formula, symmetry, system, method, result, experiment
Cr2Mn3Al, P4/mmm, at 20 GPa, DFT (PBEsol), DOS near E_F (about ±0.2 eV) 0.653 states/eV per atom, -
Pd2V, "Immm, no. 71", -0.8% uniaxial strain along [001], DFT (PBEsol), volume 13.8 Å^3/atom, unstrained Pd2V (Immm): volume = 14.18 Å³/atom (diffraction)